{"formula": "monoclinic Zn3SrBa2O6", "sg": "C2", "xc": "r2SCANh", "theoretical VBM–CBM gap [eV]": 3.6}
{"formula": "tetragonal SnSr2Sb2", "sg": "P4/mbm", "case": "(100)-oriented surface, slab thickness = 8.2 Å", "xc": "HSEsol+SOC", "theoretical VBM–CBM gap [eV]": 0.0}
{"formula": "monoclinic HgCa2Br6", "sg": "C2/m", "case": "two-dimensional structure, 2L", "xc": "HSE06+D3(BJ)", "theoretical VBM–CBM gap [eV]": 3.3}
{"formula": "monoclinic ZrSe2I2", "sg": "C2/m", "case": "two-dimensional structure, 3L", "xc": "HSE03+SOC", "theoretical VBM–CBM gap [eV]": 1.7}
{"formula": "tetragonal magnesium carbodiimide (MgCN2)", "sg": "I-42d", "xc": "vdW-DF2", "theoretical VBM–CBM gap [eV]": 4.1}
{"formula": "Ca4Zn4AsP3H4", "sg": "Cm", "xc": "evGW0@r2SCAN", "theoretical VBM–CBM gap [eV]": 2.0}
{"formula": "monoclinic AlGaPSb", "sg": "Cm", "case": "(010)-oriented surface, slab thickness = 4.1 Å", "xc": "HISS", "theoretical VBM–CBM gap [eV]": 2.5}
{"formula": "rhombohedral Zn2Au4YMg", "sg": "R-3m", "case": "(11-20)-oriented surface, slab thickness = 4.5 Å", "xc": "BEEF-vdW", "theoretical VBM–CBM gap [eV]": 0.0}
{"formula": "tetragonal AlNiNO", "sg": "P4/nmm", "case": "(100)-oriented surface, slab thickness = 3.5 Å", "xc": "PBEsol+DMFT", "theoretical VBM–CBM gap [eV]": 0.0}
{"formula": "trigonal SrBa2S3", "sg": "P-3m1", "case": "(10-10)-oriented surface, slab thickness = 3.8 Å", "xc": "HSEsol", "theoretical VBM–CBM gap [eV]": 2.2}
{"formula": "Ga4PAs2Sb", "sg": "P-4m2", "xc": "GW (G0W0 from r2SCAN)", "theoretical VBM–CBM gap [eV]": 1.3}
{"formula": "orthorhombic Ca2OS", "sg": "Pmmn", "xc": "MVS", "theoretical VBM–CBM gap [eV]": 3.2}
{"formula": "RaCa2Sb2", "sg": "P-3m1", "xc": "PBEsol", "theoretical VBM–CBM gap [eV]": 1.2}
{"formula": "Al2Ir2La", "case": "film with its surfaces parallel to the (100) planes, film thickness ~8 Å, plane indexed on the ordered lattice, In replacing the outermost Al atoms", "xc": "HISS", "theoretical VBM–CBM gap [eV]": 0.0}
{"formula": "BaMgGe", "sg": "P213", "case": "(110) surface, 10.2 Å film", "xc": "HSE06", "theoretical VBM–CBM gap [eV]": 0.6}
{"formula": "monoclinic ZnCd3S3Se", "sg": "Cm", "case": "(010)-oriented surface, slab thickness = 4.1 Å", "xc": "PBEsol", "theoretical VBM–CBM gap [eV]": 2.4}
{"formula": "rhombohedral CrFrSe2", "sg": "R-3m", "xc": "HISS", "theoretical VBM–CBM gap [eV]": 1.7}
{"formula": "monoclinic iron platinum (FePt)", "sg": "C2/m", "xc": "vdW-DF2", "theoretical VBM–CBM gap [eV]": 0.0, "measured": "FePt (P4/mmm): band gap 0 eV (metallic, no gap)"}
{"formula": "CaZrO3", "sg": "R3c", "case": "(11-20) surface, 5.6 Å film", "xc": "HSEsol", "theoretical VBM–CBM gap [eV]": 4.9}
{"formula": "orthorhombic Zn2CdS3", "sg": "Imm2", "case": "(100)-oriented surface, slab thickness = 3.9 Å", "xc": "HISS", "theoretical VBM–CBM gap [eV]": 4.1}
{"formula": "tetragonal Sn2InY2", "sg": "P4/mbm", "case": "(100)-oriented surface, slab thickness = 15.4 Å", "xc": "HSE06", "theoretical VBM–CBM gap [eV]": 0.0}
{"formula": "monoclinic Sb4Se3Te3", "sg": "Cm", "xc": "HSE06+D3(BJ)", "theoretical VBM–CBM gap [eV]": 0.4, "measured": "Sb2Se1.5Te1.5 (alloy): optical gap 0.09 eV (optical properties)"}
{"formula": "Mg2Au3Hg4", "sg": "C2/m", "xc": "PBEsol", "theoretical VBM–CBM gap [eV]": 0.0}
{"formula": "LaInO3", "sg": "P21/m", "case": "(010) surface, 4.1 Å film", "xc": "r2SCAN", "theoretical VBM–CBM gap [eV]": 3.1}
{"formula": "AlPdGd", "case": "film with its surfaces parallel to the (10-10) planes, roughly 12 Å in thickness, outermost Gd sites occupied by Y", "xc": "PBEsol", "theoretical VBM–CBM gap [eV]": 0.0}
{"formula": "tetragonal Al2GaN3", "sg": "I-4m2", "xc": "HISS", "theoretical VBM–CBM gap [eV]": 5.2, "measured": "Al2GaN3 (alloy, P63mc): band gap 4.87 eV (film, optical transmittance and reflectance)"}
{"formula": "tetragonal La4Mg3Ge", "sg": "P4/mmm", "xc": "r2SCAN+SOC", "theoretical VBM–CBM gap [eV]": 0.0}
{"formula": "rhombohedral Cu4ZrMg3", "sg": "R-3m", "case": "(10-10)-oriented surface, slab thickness = 3.8 Å", "xc": "HSE06", "theoretical VBM–CBM gap [eV]": 0.0}
{"formula": "monoclinic Cu2Sr2SiGe3", "sg": "Pm", "xc": "GAM", "theoretical VBM–CBM gap [eV]": 0.0}
{"formula": "orthorhombic ZnSn3O4", "sg": "Amm2", "case": "two-dimensional structure, 3L", "xc": "HISS", "theoretical VBM–CBM gap [eV]": 1.9}
{"formula": "Ga2PAs", "sg": "Pmc21", "xc": "B3LYP", "theoretical VBM–CBM gap [eV]": 2.2, "measured": "Ga2PAs (alloy, F-43m): band gap 2.0 eV (300 K)"}
{"formula": "LaFeSi3", "sg": "I4mm", "case": "(100) surface, 4.1 Å film", "xc": "PBEsol+DMFT", "theoretical VBM–CBM gap [eV]": 0.0}